Benchmark for BaPtP (P213)

### Lattice constant a
| source | value | notes |
|---|---|---|
| r²SCAN | 6.567 Å | calculated |
| GGA-PBE | 6.596 Å | calculated |
| GGA-PBEsol | 6.524 Å | calculated |
| DFT-LDA | 6.453 Å | calculated |
| expt. | 6.533 Å | SrSi2-type derivative |

### Band gap
| source | value | notes |
|---|---|---|
| r2SCAN+rVV10 | 0.00 eV | calculated |
| GGA-PBE | 0.00 eV | calculated |
| GGA-PBEsol | 0.00 eV | calculated |
| vdW-DF-C09 | 0.00 eV | calculated |
| r²SCAN | 0.00 eV | calculated |
| expt. | 0 eV | a metal, no gap |

### Debye temperature
| source | value | notes |
|---|---|---|
| r²SCAN | 230 K | calculated |
| expt. | 227 K | cubic LaIrSi-type, ceramic, calorimetric, heat capacity |